At the r²SCAN-L level, a tetragonal MgSc₅Ir₄(101) slab (P4/mmm) (12.3 Å thick film) shows an E_vac − E_F of 3.70 eV.
At the SevenNet-l3i5 (machine-learned potential) level, monoclinic ordered Zn₀.₃₇₅Cd₀.₆₂₅S (Pm) shows an atomic volume of 23.8 Å3/atom.
According to PBEsol, cubic Mo₁₅Co (Pm-3m) has an electronic DOS in a window of about ±0.4 eV centered on the Fermi energy of 0.810 states/eV per atom, a spin polarization P close to the Fermi level of -3.81 % and a largest atomic spin magnetic moment of 1.301 μB.
At the r²SCAN+rVV10 level, hexagonal SnSiCo₆Ge₄ (P6/mmm) (remark: doubtful: it includes the strain energy of another functional's geometry) shows a SnCo₃Ge₂–SiCo₃Ge₂ mixing energy (P6/mmm endmembers as reference) of 21.95 meV atom⁻¹.
At the optB88-vdW level, substitutional Y on the Sr site (site 1 of 2) in trigonal Ba₇Sr₄Ca (P-3m1) (site fraction 1/16) shows a calculated ε(lowest unoccupied) − ε(highest occupied) of 0.000 eV.
According to HSE06, monoclinic Zr₂Ta₄C₅Si (Pm) has an electronic DOS in a window of about ±0.4 eV centered on the Fermi energy of 0.238 states/eV per atom.
According to HSE06, a neutral O interstitial in Bi3TaO7 (C2221) (44-atom cell) has a calculated largest energy gap near the Fermi level of 3.607 eV and a calculated ε(lowest unoccupied) − ε(highest occupied) of 3.607 eV.
At the PBEsol level, a (100) surface slab of Ir₄Al (film thickness ~9 Å, {310}-oriented with respect to the parent cubic axes, Co in place of the outermost Ir) shows a magnetic moment of 0.28 Bohr magnetons per atom.
According to HSE06, the (110) surface of NiGaO3 (R-3) (8.0 Å film) has an ionization potential (IP) of 8.62 eV.
At the LDA level, Bi2In2Te5S (Pm) shows a BiInS₃–BiInTe₃ mixing energy (R3m endmembers as reference) of 11.93 meV atom⁻¹.
At the PBEsol level, Hg substituting for Ga in Nb2GaC MAX phase (P63/mmc) (1 in 8) shows an electronic DOS in a window of about ±0.4 eV centered on the Fermi energy of 0.402 states/eV per atom.
According to MVS, Zr substituting for Y (site 1 of 2) in LaY2LuO6 (R3) (1 in 6) has a total spin magnetic moment of the cell of 1.017 μB and a largest atomic spin magnetic moment of 0.281 μB.
According to LDA, the (110) surface of Mg3PtAu2 (P4/mmm) (9.0 Å film) (remark: doubtful: it includes the strain energy of another functional's geometry) has a surface energy σ of 1.19 J/m^2.
At the r²SCAN+SOC level, orthorhombic Lu₂Pt (Pnma) shows an electronic DOS in a window of about ±0.4 eV centered on the Fermi energy of 0.812 states/eV per atom.
According to LDA, the (11-20) surface of U2SbN2 (P-3m1) (3.8 Å film) has an E_vac − E_F of 3.63 eV.
At the mBEEF level, the neutral Te vacancy (site 7 of 7) in monoclinic Pb₄Cd₂SnTe₇ (Cm) (42-atom supercell, elemental reference states) (remark: doubtful: it includes the strain energy of another functional's geometry) shows a defect formation enthalpy ΔH_f of 2.04 eV.
At the HSE06 level, Hf2Zr3N4 (P-3m1) (remark: doubtful: it includes the strain energy of another functional's geometry) shows a formation enthalpy of -1.65 eV per atom.
According to MACE-MPA-0 (machine-learned potential), substitutional Zn on the Ga site in tetragonal ZrNbGa (I4/mmm) (site fraction 1/10) has a substitution energy E_sub of 1.11 eV.
At the HSE06 level, a (100) surface slab of Na₄InBr₅ (film thickness ~14 Å, {310}-oriented with respect to the parent cubic axes, Ag in place of the outermost Na) shows a calculated smallest valence-to-conduction band gap at the same k-point of 2.982 eV.
According to r²SCAN+SOC, the (110) surface of NbRhAu (I4mm) (7.1 Å film) has an electronic DOS in a window of about ±0.2 eV centered on the Fermi energy of 0.715 states/eV per atom.
According to LDA+U, tetragonal YBiV₂O₈ (I-4m2) has a calculated smallest valence-to-conduction band gap at the same k-point of 3.337 eV. When Bi0.5Y0.5VO4 (alloy, I41/amd) is measured, the band gap is 2.7 eV (diffuse reflectance onset).
At the PBEsol level, the (010) surface of Cs2PdTe2 (Immm) (16.4 Å film) shows a calculated bandgap of 0.52 eV.
According to SevenNet-l3i5 (machine-learned potential), neutral interstitial Sr in monoclinic Sr₅AgO₆ (C2/m) (36-atom supercell, elemental reference states) (remark: doubtful: a label or description may not fit the structure that was computed) has a defect formation enthalpy ΔH_f of -2.71 eV.
According to rev-vdW-DF2, the neutral Ag vacancy (next to 9 Ag and 3 Cu) in rhombohedral Ag₄Cu₃ (R-3m) (28-atom host supercell, Ag-rich regime) (remark: doubtful: it includes the strain energy of another functional's geometry) has a defect formation enthalpy ΔH_f of 0.81 eV.